Simulation summary

the Gd-Fe-Os compound Gd$_{2}$FeOs$_{3}$ [R$\bar{3}$m, No. 166] was studied in r2SCAN meta-GGA, where its magnetic moment per atom equals 1.93 μ_B/atom.

Within r2SCAN meta-GGA, the calcium uranium nitride Ca$_{3}$UN$_{4}$ [I4/mmm, No. 139] is found to have a cell volume per atom of 14.7 Å³ per atom.

LiBF$_{4}$ [F222, No. 22] was studied in r2SCAN meta-GGA, where its cell volume per atom equals 16.4 Å³ per atom. In the lab, LiBF4 (P3121) shows a volume of 12.67 Å³/atom (200 K, diffraction).

Within r2SCAN+rVV10, the beryllium manganese chloride BeMnCl$_{4}$ [Cmcm, No. 63] is found to have a mass density of 2.75 g/cm³, an E$_{hull}$ (compound itself excluded from the hull) of 44 meV/atom and a crystal binding energy relative to isolated atoms of 3.74 eV atom⁻¹.